Calculated properties

MACE-MPA-0 (machine-learned potential) gives LiSbO2 (R-3m) a volume of 13 Å³ per atom.
PET-OMat-S (machine-learned potential) gives WIr3O8 (P2/m) a shear modulus (Hill average) of 91.63 GPa, a Young's modulus (Hill average) of 245.4 GPa, a Poisson's ratio (Hill average) of 0.339, a longitudinal speed of sound in a polycrystal of 5.869 km/s, a transverse speed of sound in a polycrystal of 2.897 km/s and an elastic Debye temperature of 432.0 K.
MACE-MPA-0 (machine-learned potential) gives InGaAl2Se6 (R3) a formation energy of -0.6 eV per atom.
When CuGaSe2 (I-42d) is measured, the volume is 21.76 Å³/atom (293 K, diffraction). PET-OMat-S (machine-learned potential) predicts that chalcopyrite CuGaSe2 (I-42d) has a volume of 23 Å³ per atom.
PBE gives CaMg2Sb2 (P-3m1) (+0.5% [11-20] uniaxial strain) a mean transverse strain of -0.128 %.
PBE+rVV10L gives Pb2SeTe (P3m1) a formation energy of -0.3 eV per atom.
PBEsol gives Ge3Si (P3m1) a volume of 23 Å³ per atom.
PBE predicts that GaAl2PAs2 (I-4m2) (+1% (001) biaxial strain) has a lattice constant a of 4.048 Å, a lattice constant c of 16.77 Å, a density of 3.681 g/cm³, a mean distance to the nearest neighbour of 2.449 Å, a shortest distance from Ga to its first shell of neighbours of 2.485 Å and a longest distance from Ga to its first shell of neighbours of 2.485 Å.
PBEsol gives Ta2Nb4Se15 (Cm) (remark: doubtful: the gap is so narrow that the bands may be crossed or inverted) a theoretical smallest direct gap of 0.295 eV.
bond-order (force field) gives cubic cadmium(II) selenide (F-43m) (-0.5% [110] uniaxial strain) an energy relative to the unstrained cell of 0.138 meV/atom and a uniaxial stress, positive in tension of -0.307 GPa.
In the lab, unstrained MgSiO3 (enstatite, Pbca) shows a band gap of 8.8 eV (300 K, normal-incidence specular reflectance). HSE06+D3(BJ)-ATM gives akimotoite (MgSiO3) (R-3) (+3% biaxial strain in the (0001) plane, other dimensions held) a theoretical smallest direct gap of 7.086 eV.
PET-OMat-S (machine-learned potential) predicts that K2RuCl3Br3 (R3m) (+3% (0001) biaxial strain) has an energy relative to the unstrained cell of 3.136 meV/atom and a mean in-plane stress, positive in tension of 0.496 GPa.
r2SCAN gives HfNbTi2O8 (Cm) (remark: doubtful) a density of states within about 0.4 eV of the Fermi level of 0.338 states/eV per atom.
r2SCAN gives PbTiCSn (Pmm2) a theoretical band gap of 0.0 eV.
EAM (force field) predicts that WMo2 (P-3m1) (uniaxially strained by +3% along [0001], zero transverse strain) (remark: without LO-TO splitting) has a highest zone-center phonon of 246 cm⁻¹.
GLLB-SC gives NaAsF6 (sodium hexafluoroarsenate(V)) (Fm-3m) (remark: doubtful: the pseudopotential, basis or grid may have caused an error) a hole mass (harmonic mean over directions) of 8.957 m_e.